r²SCAN run on Cu2Al3 in No. 164, +1.6% biaxial strain in the (10-10) plane finished: c lattice constant = 5.070 Å, density ρ = 4.659 g/cc, average distance from each atom to its closest neighbor = 2.486 Å, shortest Cu–neighbor distance in the first coordination shell = 2.481 Å, distance from Cu to its farthest first-shell neighbor = 2.915 Å, εzz (z normal to the (10-10) plane) = -1.030 %; vs observed: unstrained Cu2Al3 (P-3m1): a = 4.106, c = 5.094 Å (powder)
r²SCAN run on CoAg2Cu2 in No. 139 finished: N(E) within ~0.2 eV of EF = 0.393 states/eV per atom, near-EF spin polarization = -27.79 %, G_VRH = 40.63 GPa, isotropic Young's modulus in the Voigt–Reuss–Hill (VRH) scheme = 110.4 GPa, elastic stiffness c11 = 188.6 GPa, elastic stiffness c12 = 85.30 GPa